When PbO [#225] is calculated with PBE+U, the volume is 18.5 Å³ per atom. When PbO (P4/nmm) is measured, the volume is 19.83 Å³/atom (295 K, diffraction).

When Hg3Sb [#47] is calculated with PBEsol, the density is 12.30 g/cm³, the mean distance to the nearest neighbour is 3.171 Å, the lattice constant a is 3.171 Å, the lattice constant b is 5.524 Å, the lattice constant c is 5.575 Å and the mean distance from the Hg site to its 12 nearest neighbours is 3.313 Å.